r2SCAN gives La$_{2}$Tl$_{2}$V$_{3}$O$_{10}$ (I4/mmm) a magnetic moment of 0.2 μB/atom.

PET-OMat-S (machine-learned potential) predicts that YAlSc8Ga2N12 (C2/m) has a mean atomic volume of 11 Å³/atom.

PW91 predicts that Mn$_{2}$SSe (P3m1) (remark: not the ground state) has an average v$_{F}$ of 1.532 10⁵ m/s and a highest spin magnetic moment among all atomic sites of 4.265 μB.

PBEsol predicts that Ge$_{4}$SnSiN$_{8}$ (R3m) ((0001) biaxial strain, ε = -1%) has a harmonic mean of the directional hole effective masses of 0.686 m_e, an elastic strain energy of 3.873 meV atom⁻¹ and an average in-plane stress (tensile positive) of -5.923 GPa.

MACE-MPA-0 (machine-learned potential) gives Mo2Se3Te (Pmn21) (remark: doubtful: it includes the strain energy of another functional's geometry) a heat of formation of -0.5 eV atom⁻¹.

PBEsol predicts that Pt3NiSi4 (Pmc21) has a calculated band gap of 0.0 eV.

PBEsol gives BaPbNb$_{2}$O$_{6}$ (P4mm) (+2% (001) biaxial strain, out-of-plane dimension fixed) a ⟨d$_{NN}$⟩ of 2.187 angstrom, a minimum first-shell distance around Nb of 2.014 angstrom and a longest center-to-vertex distance in the Nb coordination polyhedron of 2.075 angstrom.

PBEsol predicts that zinc-blende CdO has a B$_{0}$ of 107 GPa. Experiment gives CdO (Fm-3m) a bulk modulus of 140 GPa.

PBE predicts that CrFeCu$_{4}$Ge$_{2}$ (R$\bar{3}$m) has a magnetic moment of 0.8 μB/atom.

r2SCAN predicts that TiTaSi$_{2}$ (Pm) (under 5 GPa pressure) has a lattice constant a of 4.446 angstrom, a lattice parameter b of 7.466 angstrom, a length of lattice vector c of 7.056 angstrom, a ρ$_{calc}$ of 8.081 g/cm³, a ⟨d$_{NN}$⟩ of 2.552 angstrom and a minimum first-shell distance around Si of 2.533 angstrom.

PBEsol gives ScNbO$_{4}$ (Cmmm) a harmonic mean of the directional hole effective masses of 2.121 m_e.

PET-MAD-S 1.6 (machine-learned potential) gives K$_{2}$PdCl$_{4}$ (P4/mmm) a mean atomic volume of 29 Å³/atom. Measurements on it find a volume of 28.77 Å³/atom (diffraction).

PBEsol gives In$_{2}$GaAs$_{3}$ (Imm2) a ρ$_{calc}$ of 5.517 g/cm³, a ⟨d$_{NN}$⟩ of 2.516 angstrom, a lattice constant a of 4.200 angstrom, a lattice parameter b of 12.61 angstrom, a length of lattice vector c of 5.956 angstrom and a ⟨d$_{NN}$⟩ (As site, 4-fold coordination) of 2.577 angstrom.

PBE predicts that BaSrZrHfO$_{6}$ (Pmmm) (under 7.5 GPa pressure) has a calculated E$_{g}$ (direct) of 3.530 eV.

PBE+U predicts that KNa$_{4}$MnO$_{4}$ (Pmn2$_{1}$) has a mean atomic volume of 15 Å³/atom.

PBE gives La$_{2}$ScAlO$_{6}$ (P4/mmm) a heat of formation of -3.3 eV atom⁻¹.